MS0 predicts that Pb2HfTiO6 (lead hafnium titanium oxide) in Imm2, orthorhombic (under 4 GPa) has a volume of 13.7 Å³/atom. rMS-RPBEl predicts that LaCu2BiO2Se2 in P4mm (+1.5% biaxial strain in the (100) plane, other dimensions held) has an energy relative to the unstrained cell of 3.405 meV/atom and a mean in-plane stress, positive in tension of 2.472 GPa. PBEsol gives Ni2CuIn in P4/mmm (remark: without LO-TO splitting) a top optical phonon of 250 cm-1. r²SCAN predicts that the Mo-Ru compound Mo2Ru3 in I4/mmm, tetragonal has a volume of 14.8 Å³/atom. HSE06 predicts that TaCuGe (tantalum copper germanide) in P4/nmm, tetragonal has a density of states within about 0.2 eV of the Fermi level of 0.151 states/eV per atom. LDA gives Sb2Se2Te in R-3m, rhombohedral (uniaxial [0001] strain of -2%) a volume of 26.9 Å³/atom. Experimentally, unstrained Sb2Se2Te (R3m) has a volume of 28.79 Å³/atom (diffraction). PET-MAD-S 1.6 (machine-learned potential) gives the Sr-Au compound SrAu2 in Fd-3m, cubic a volume of 22.9 Å³/atom. When SrAu2 (Imma) is measured, the volume is 24.15 Å³/atom (diffraction). AFQMC gives TeO2 in Fdd2, orthorhombic a cohesive energy of 3.639 eV/atom. In the lab, TeO2 (P41212) shows a cohesive energy of 3.57 eV per atom (heats of formation). PBEsol gives Y3LuO8 (yttrium lutetium oxide) in Cm, monoclinic a computed band gap of 3.77 eV. BEEF-vdW gives In2AlGaSe4 (indium aluminum gallium selenide) in P1, triclinic a computed band gap of 1.09 eV. MACE-MPA-0 (machine-learned potential) predicts that Ba2SmZrO6 (barium samarium zirconium oxide) in C2/m, monoclinic has a shear modulus (Hill average) of 36.67 GPa, a Young's modulus (Hill average) of 98.17 GPa, a Poisson's ratio (Hill average) of 0.339, a longitudinal speed of sound in a polycrystal of 4.990 km/s, a transverse speed of sound in a polycrystal of 2.465 km/s and an elastic Debye temperature of 321.4 K. r²SCAN+SOC predicts that VHfTaC3 (vanadium hafnium tantalum carbide) in P-3m1, trigonal has a density of states within about 0.4 eV of the Fermi level of 0.320 states/eV per atom. PBEsol predicts that LuZrZn6 in P-6m2 (remark: without LO-TO splitting) has a top optical phonon of 224 cm-1. PET-MAD-S 1.6 (machine-learned potential) gives CuTl3P2Te2 in P-4m2 a bulk modulus of 50 GPa. PBEsol+DMFT predicts that the Zr-Nb-Al compound ZrNbAl in P63/mmc, hexagonal has a computed band gap of 0.00 eV. r²SCAN+rVV10 predicts that TlSnGaF6 (thallium tin gallium fluoride) in P3, trigonal has a lowest optical phonon at the zone centre (negative if imaginary) of -54.08 cm⁻¹. r²SCAN gives Sr2ZnTe2F2 in P-4m2 (+3.6% biaxial strain in the (100) plane, other dimensions held) a computed band gap of 1.77 eV. LDA gives In4NPAs2 in P-42m, tetragonal an elastic Debye temperature of 260.7 K. r²SCAN gives PdAuSb2 (palladium gold antimonide) in P-3m1, trigonal a resistivity from phonons at 300 K (in the basal plane) of 16.13 μΩ cm, a resistivity from phonons at 300 K (along c) of 23.71 μΩ cm, an electron-phonon coupling constant λ of 0.604 and an electrons' mean free path at 300 K of 7.114 nm. PBEsol gives Ru2SrS4O2 in C2, monoclinic ((001) biaxial strain, ε = -1%) a volume of 18.1 Å³/atom. r²SCAN predicts that BaRh2O6 (barium rhodium oxide) in P-31m, trigonal has a computed band gap of 0.00 eV. PBEsol predicts that Sr2CN2F2 in P-3m1, trigonal (remark: doubtful) has a hole mass (harmonic mean over directions) of 5.954 m_e. HSE06 predicts that SnRb2F2Cl4 in C2/m, monoclinic (constrained to the Rb2GeF2Cl4 lattice) has a computed smallest direct gap of 4.894 eV. PBEsol gives the Ca-Ni compound CaNi in P63/mmc, hexagonal (remark: without LO-TO splitting) a top optical phonon of 308 cm-1. r²SCAN+rVV10 predicts that Sn4S2TeSe in Pm has a mean electron mass of 0.32 m_e. BLYP predicts that Pb3Mg2S3Se2 in R-3m, rhombohedral has an energy of formation of -1.00 eV/atom. PBEsol gives ZrSnSi2CGe3 in Cm a bulk modulus of 81 GPa. revM11 predicts that Cd2Sc3InO8 (cadmium scandium indium oxide) in R-3m, rhombohedral ((0001) biaxial strain, ε = -1.2%) has a computed smallest direct gap of 9.738 eV. TM gives BaAg2P4 (barium silver phosphide) in Fddd, orthorhombic a computed band gap of 0.00 eV. PET-OMAD-S (machine-learned potential) predicts that Ga4N3P in P-43m, cubic has a volume of 13.3 Å³/atom. PBEsol predicts that MgY2ScN (magnesium yttrium scandium nitride) in P4/mmm, tetragonal has a computed band gap of 0.00 eV. PBEsol predicts that BiNbO4 in Cm (remark: without LO-TO splitting) has a top optical phonon of 732 cm-1. When BiNbO4 (Pnna) is measured, the highest zone-centre phonon is 894 cm⁻¹ (powder, Raman scattering at room temperature).